Calculated properties

formula & space group & system & theory & remark & result & lab value \\
\hline
Ag2AlMg & Fm-3m, no. 225 & fixed MgAg2Cd cell & PBEsol+D3(BJ) & - & density of states within about 0.2 eV of the Fermi energy 0.211 states/eV per atom; mean carrier speed at the Fermi energy 13.04 10⁵ m/s & - \\
InGaS2 & - & sheet & GGA-PBEsol & - & computed band-gap energy 2.04 eV & - \\
orthorhombic tridymite (silica) & C2221, no. 20 & biaxially strained by -2.4% in the (001) plane & PET-MAD-S 1.6 (machine-learned potential) & - & mean atomic volume 14.2 Å³ per atom & unstrained SiO2 (C2221): volume 15.08 Å³/atom (diffraction) \\
Ge3Si5 & Cm & +0.75% uniaxial strain along [100] & GGA-PBEsol & - & minimum optical phonon frequency ω_min at the Γ point (imaginary modes negative) 76.09 cm⁻¹ & - \\
CoGe (cobalt monogermanide) & Pm-3m, no. 221 & - & GGA-PBE & - & density of states within about 0.2 eV of the Fermi energy 0.439 states/eV per atom; mean carrier speed at the Fermi energy 5.125 10⁵ m/s; spin polarization near EF -9.34 %; largest on-site spin moment 0.863 μB; energy difference ΔE with respect to the P213 phase 162.7 meV atom⁻¹ & - \\
HfO6Si2 & C222, no. 21 & - & WC & doubtful & directionally averaged hole effective mass (harmonic mean) 1.905 m0 & - \\
HgSeTeZn & R3m, no. 160 & - & MACE-MPA-0 (machine-learned potential) & - & bulk modulus B0 41 GPa & - \\
CoFe & P-6m2, no. 187 & shear strain of +2.25% between the [0001] and [11-20] directions & MEAM (force field) & not the ground state & strain-induced change in total energy 1.239 meV atom⁻¹; shear stress σs 1.542 GPa & - \\
S5SeSn6 & P-3m1, no. 164 & - & GGA-PBEsol & - & mean atomic volume 24.1 Å³ per atom & - \\
Ga4SbAs3 & P-43m & on the lattice of In4SbAs3 & PBEsol+D3(BJ) & - & modulus of rigidity (Hill average) 28.49 GPa; polycrystalline Young's modulus (Hill) 59.33 GPa; single-crystal elastic constant C11 53.39 GPa; single-crystal elastic constant C12 5.64 GPa; single-crystal elastic constant C44 32.06 GPa; νH 0.041 & - \\
MnSe (manganese selenide) & P4/nmm, no. 129 & fixed FeSe cell & rev-vdW-DF2 & - & density of states within about 0.2 eV of the Fermi energy 0.539 states/eV per atom; mean carrier speed at the Fermi energy 2.889 10⁵ m/s; spin polarization near EF 6.60 %; largest on-site spin moment 1.489 μB; isotropically averaged Drude plasma energy 2.800 eV; Drude ħω_p (ab-plane component) 3.357 eV & - \\
YInO3 & R32 & - & r²SCAN & without LO-TO splitting & highest optical phonon frequency at Γ 592 cm⁻¹ & YInO3 (P63cm): highest zone-centre phonon 611 cm⁻¹ (powder, 295 K, Raman) \\
zinc-blende ZnS & F-43m & - & GGA-PBE & - & static relative permittivity 9.4 & static permittivity 8.9 (300 K, oscillator fit to infrared reflectivity) \\
ordered WGe0.5Si1.5 & Cm, no. 8 & -3.6% equibiaxial strain in (001), other strain components zero & AM05 & - & density of states within about 0.2 eV of the Fermi energy 0.106 states/eV per atom & - \\
GeTe (germanium telluride) & - & 2D sheet & LDA & - & directionally averaged hole effective mass (harmonic mean) 0.078 m0 & - \\
BiNbO6Sr2 & P4/mmm, no. 123 & - & GGA-PBEsol & doubtful: it includes the strain energy of another functional's geometry & formation enthalpy -2.30 eV/atom & - \\
B4Fe3LaO12 & R32, no. 155 & biaxially strained by +0.75% in the (0001) plane & HSE & not the ground state & magnetization M 0.75 μB/atom & - \\
H4InRb & I-4m2, no. 119 & - & r2SCAN+D3(BJ) & doubtful: it includes the strain energy of another functional's geometry & formation enthalpy -0.10 eV/atom & - \\
CaO4Rh2 & Fd-3m, no. 227 & +1.5% uniaxial strain parallel to [111] & SevenNet-l3i5 (machine-learned potential) & - & mean atomic volume 13.0 Å³ per atom & unstrained CaO4Rh2 (Pnma): volume 10.48 Å³/atom (diffraction) \\
CN3Zr6 & R3, no. 146 & uniaxial ε_[0001] = +2.25%, ε⊥ = 0 & GGA-PBE & - & average nearest-neighbor distance 2.295 Å; minimum distance from Zr to its nearest neighbors 2.289 Å; distance from Zr to its farthest first-shell neighbor 2.341 Å & - \\
LaZn3C2 & P6/mmm & - & WC & without LO-TO splitting & highest optical phonon frequency at Γ 359 cm⁻¹ & - \\
Mo3ReS8 & P-6m2, no. 187 & biaxially strained by -3.6% in the (0001) plane & LDA & - & density of states within about 0.4 eV of the Fermi energy 0.214 states/eV per atom & - \\
HfZrTi2O8 & Cmm2 & +1% uniaxial strain along [100] & GGA-PBEsol & - & minimum optical phonon frequency ω_min at the Γ point (imaginary modes negative) -65.80 cm⁻¹ & - \\
FeIrMnNi5 & Pmm2, no. 25 & - & PET-OMat-S (machine-learned potential) & - & mean atomic volume 11.7 Å³ per atom & - \\
Au2FeNi4 & R-3m, no. 166 & - & GGA-PBEsol & - & density of states within about 0.2 eV of the Fermi energy 1.457 states/eV per atom; spin polarization near EF -75.27 %; largest on-site spin moment 2.820 μB & - \\
FeReS4 & P2/m, no. 10 & - & PET-OMat-S (machine-learned potential) & - & formation enthalpy -0.36 eV/atom & - \\
C2VZr & P4/mmm, no. 123 & - & r²SCAN & - & mean atomic volume 11.1 Å³ per atom & - \\
LaGdCuO4 & Cmcm & - & r²SCAN & doubtful: it includes the strain energy of another functional's geometry & formation enthalpy -2.86 eV/atom & - \\
ordered Ga0.5Al0.5P & P3m1, no. 156 & biaxially strained by +2.4% in the (11-20) plane & GGA-PBEsol & doubtful & effective mass of electrons 0.29 m0 & - \\
21R-silicon carbide & R3m, no. 160 & -0.75% uniaxial strain parallel to [0001] & GFN1-xTB (tight binding) & - & directionally averaged hole effective mass (harmonic mean) 0.923 m0 & unstrained SiC (α, P63mc): hole mass 1 m_e (weighted average) \\
orthorhombic barium hydride & - & -1.2% uniaxial strain parallel to [100] & CHGNet 0.3.0+D3(BJ) (machine-learned potential) & - & strain-induced change in total energy 0.200 meV atom⁻¹; applied uniaxial stress (σ > 0 for tension) -0.268 GPa & - \\
AlBNP & P-6m2, no. 187 & shear strain of +1.5% between the [1-100] and [11-20] directions & LDA & - & strain-induced change in total energy 1.328 meV atom⁻¹; shear stress σs 2.042 GPa & - \\